Crystal; Symmetry; Method; Remark; Energy of formation [eV/atom]; experiment
Fe5Co2PdNi2; P4/mmm; PBE; doubtful: it includes the strain energy of another functional's geometry; 0.0; -
Pt2S2SeTe; P3m1; LDA; -; 0.0; -
AlBP2; C2/m; PET-MAD-S 1.6 (machine-learned potential); -; -0.1; -
InScAl2O6; Cm; PBEsol; -; -2.7; -
YAg2; I4/mmm; PET-OMAD-S (machine-learned potential); -; -0.3; formation enthalpy = -79.8 kJ/mol (high-temperature direct synthesis calorimetry)
AuAgSn3; C2; PBE; -; 0.0; -
C13Si3; P3m1; MACE-MPA-0 (machine-learned potential); -; 0.3; -
Be15Ti6Co8; Fm-3m; PBE; -; -0.3; -
Ag2NiSn; Fm-3m; MACE-MPA-0 (machine-learned potential); -; 0.2; -
GdFe4Ge2; Pnnm; PBE+U; -; -0.3; -
TiReS2Te2; P-6m2; MS2; doubtful: it includes the strain energy of another functional's geometry; -0.6; -
Si2CGe; P-4m2; PET-OMat-S (machine-learned potential); -; 0.3; -